DFT results

crystal, symmetry, case, theory, volume per atom [Å³ per atom], measured
trigonal KGeAs, P3m1, -, r2SCAN+D3(BJ), 27, -
trigonal ordered Hf0.75Ti0.25P, P3m1, -, rev-vdW-DF2, 17, -
orthorhombic TiIr, Cmmm, -, GAM, 15, TiIr (P4/mmm): volume 15.21 Å³/atom (diffraction)
monoclinic ordered Sn0.5Ge0.5, C2/m, at 8 GPa, PET-OMat-S (machine-learned potential), 26, -